## rhombohedral Co₂NiAl₄ (R3̄m)
DFT-LDA results
atomic volume: 12.3 Å³ per atom

## TaAlCo4Mo2 (P-4m2)
r2SCAN meta-GGA results
atomic volume: 12.8 Å³ per atom

## hexagonal Y₂Co₆Al₃B (P6̄m2)
r2SCAN meta-GGA results
remark: doubtful
atomic volume: 13.8 Å³ per atom

## triclinic silver(II) hexafluoroantimonate (AgSb₂F₁₂) (P1̄), ε_biax = +0.8% in the (001) plane
rVV10 results
atomic volume: 14.6 Å³ per atom
expt.: unstrained AgSb2F12 (P-1): volume 14.65 Å³/atom (diffraction)

## rhombohedral Bi₂Sb₂STe₅ (R3m)
HSE06+D3 results
atomic volume: 31.9 Å³ per atom

## NiAu5 (C2/m)
EAM (force field) results
remark: doubtful: it relaxed to a cell whose proportions differ from the given one's by over 8%
atomic volume: 16.1 Å³ per atom

## 2H-cuprous aluminate (P6₃/mmc)
PBEsol+D3(BJ) results
atomic volume: 9.8 Å³ per atom
expt.: volume 9.99 Å³/atom (diffraction)

## trigonal Zr₅SSe₉ (P3m1), ε_biax = -3% in the (0001) plane
r2SCAN+D3(BJ) results
atomic volume: 24.1 Å³ per atom

## hexagonal MoNi₃ (P6₃/mmc)
MACE-MPA-0 (machine-learned potential) results
atomic volume: 12.0 Å³ per atom
expt.: MoNi3 (Pmmn): volume 11.90 Å³/atom (diffraction)

## monoclinic Ba₃CaLa₂N₄ (Pm), 3 GPa
r2SCAN meta-GGA results
atomic volume: 24.1 Å³ per atom

## monoclinic Pb₇S₅Se₂ (C2/m)
DFT (PBEsol) results
atomic volume: 26.5 Å³ per atom

## tetragonal cadmium diarsenide (CdAs₂) (I4₁22), ε_biax = -1.6% in the (100) plane
PET-OMAD-S (machine-learned potential) results
atomic volume: 24.6 Å³ per atom

## tetragonal hafnium silicon selenide (HfSiSe) (P4/nmm), ε_biax = +1% in the (100) plane
DFT (PBEsol) results
atomic volume: 17.8 Å³ per atom
expt.: unstrained HfSiSe (P4/nmm): volume 18.27 Å³/atom (diffraction)

## monoclinic V₃Ni₂ (C2/c)
DFT (PBEsol) results
atomic volume: 11.8 Å³ per atom

## SrCaPd2O6 (Amm2), -2.4% uniaxial strain along [010]
DFT (PBEsol) results
atomic volume: 11.5 Å³ per atom

## GaSc2N3 (Cmcm), Cmcm order with 44% unlike pairs
DFT (PBEsol) results
atomic volume: 12.4 Å³ per atom